{"formula": "Sr₂P₂Se₆", "sg": "P2₁/c", "xc": "PBEsol ΔSCF, scaled to measurement", "estimated position of the lowest-energy 4f–5d absorption of trivalent cerium [eV]": 3.12}